Calculations on Mg2S4Sn (space group P-3m1) with r2SCAN meta-GGA yield a bulk elastic modulus of 55 GPa.
With GFN1-xTB (tight binding), we obtain for ordered Ga0.8Al0.2P (space group R3m) (biaxial ε∥ = +2.4%, (0001) plane) an elastic strain energy of 11.43 meV per atom and a mean biaxial stress (tension positive) of 3.291 GPa.
With rigid-ion Morse (force field), we obtain for O4TiZn2 (space group P4322) a volume per atom of 10.7 Å3/atom. When it is measured, the volume is 10.81 Å³/atom (diffraction).
Calculations on Fe2Ni3Pt2 (space group Cmmm) with DFT (PBEsol) yield a ΔHf of -0.02 eV per atom.